DFT results

* In3GaTeSe3 [P3m1]: PBE+D3(BJ) formation energy -0.42 eV per atom
* S-phase MgCuAl2: PW91 (remark: doubtful: it includes the strain energy of another functional's geometry) formation energy -0.21 eV per atom; vs measured: formation enthalpy = -63.22 kJ/mol
* 1T-RhTe2 [P-3m1]: DFT-PBEsol formation energy -0.42 eV per atom
* iron tantalum vanadium oxide Fe2TaVO8 [Amm2, orthorhombic]: SCAN (remark: doubtful: it includes the strain energy of another functional's geometry) formation energy -2.26 eV per atom
* Fe3Pt2Pd3Ni4 intermetallic [P2/m, monoclinic]: DFT-PBEsol formation energy -0.10 eV per atom
* Ta2NbRu9 [Cmmm]: DFT-PBEsol formation energy -0.16 eV per atom
* Ru2Al3 intermetallic [I4/mmm, tetragonal]: DFT (LDA) (remark: doubtful: it includes the strain energy of another functional's geometry) formation energy -0.68 eV per atom
* copper tin oxide CuSn3O4 [I4mm, tetragonal], sheet, 1 monolayer: rev-vdW-DF2 formation energy -1.13 eV per atom
* strontium hafnium oxide SrHfO3 [Imma, orthorhombic]: MACE-MPA-0 (machine-learned potential) formation energy -3.56 eV per atom; vs measured: SrHfO3 (monoclinic): formation enthalpy = -1783.6 kJ/mol (298 K)
* WMoSe4 [C2/m], sheet, 1 layer: MACE-MPA-0+D3(BJ) (machine-learned potential) formation energy -0.56 eV per atom
* AgPTe3 [C2/m, monoclinic]: DFT-PBE formation energy 0.09 eV per atom
* scandium indium nitride Sc4InN5 [C2/m, monoclinic]: PET-OMat-S (machine-learned potential) formation energy -1.51 eV per atom
* In3Al2AsP4 [Cm, monoclinic]: SevenNet-0 (machine-learned potential) formation energy -0.37 eV per atom
* hafnium zirconium nitride HfZr2N3 [I4/mmm, tetragonal]: DFT (LDA) (remark: doubtful: it includes the strain energy of another functional's geometry) formation energy -2.18 eV per atom
* pyrite PdSe2: DFT-PBE (remark: doubtful: it includes the strain energy of another functional's geometry) formation energy -0.23 eV per atom
* SnSi3C2Ge2 [R3m, rhombohedral]: PET-OMat-S (machine-learned potential) formation energy 0.38 eV per atom
* Cs2Y2Hg2Se5S [Amm2, orthorhombic]: DFT-PBEsol formation energy -1.27 eV per atom
* gallium indium oxide GaInO3 [Cm, monoclinic]: MACE-MPA-0 (machine-learned potential) formation energy -1.78 eV per atom
* tin platinum selenide SnPtSe4, sheet: MACE-MPA-0 (machine-learned potential) formation energy -0.35 eV per atom
* VFe2Co intermetallic [P4/mmm, tetragonal]: MACE-MPA-0 (machine-learned potential) formation energy -0.06 eV per atom
* strontium calcium iridium oxide SrCaIr2O6 [Amm2, orthorhombic]: SevenNet-l3i5 (machine-learned potential) formation energy -1.65 eV per atom
* WMoTe2S2, sheet: rSCAN (remark: doubtful: it includes the strain energy of another functional's geometry) formation energy -0.58 eV per atom
* KB3H3 [Fm-3m]: PET-OMat-S (machine-learned potential) formation energy -0.32 eV per atom
* Ca2GaSb [Amm2]: DFT-PBEsol formation energy -0.73 eV per atom
* molybdenum tungsten oxide MoW2O9 [P-3m1, trigonal]: LAK (remark: doubtful: it includes the strain energy of another functional's geometry) formation energy -2.24 eV per atom
* Ag2In3 intermetallic [P-3m1, trigonal]: DFT (LDA) (remark: doubtful: it includes the strain energy of another functional's geometry) formation energy 0.01 eV per atom
* calcium zinc antimonide CaZn2Sb2 [P-3m1, trigonal]: SevenNet-l3i5 (machine-learned potential) formation energy -0.45 eV per atom
* MgSnCTe [R3m]: PET-OMat-S (machine-learned potential) formation energy 0.28 eV per atom
* cadmium manganese sulfide CdMn2S4 [Fd-3m, cubic]: DFT-PBE (remark: not the ground state) formation energy -0.54 eV per atom
* MgPbTi2O6 [I4mm]: DFT-PBEsol formation energy -2.63 eV per atom
* rhombohedral LaAlO3: DFT-PBEsol formation energy -3.45 eV per atom; vs measured: formation enthalpy = -3588 kJ/mol for La2Al2O6, or -3.7185 eV/atom (298 K)
* In4GaAs2Sb3 [R3m]: LAK (remark: doubtful: it includes the strain energy of another functional's geometry) formation energy -0.31 eV per atom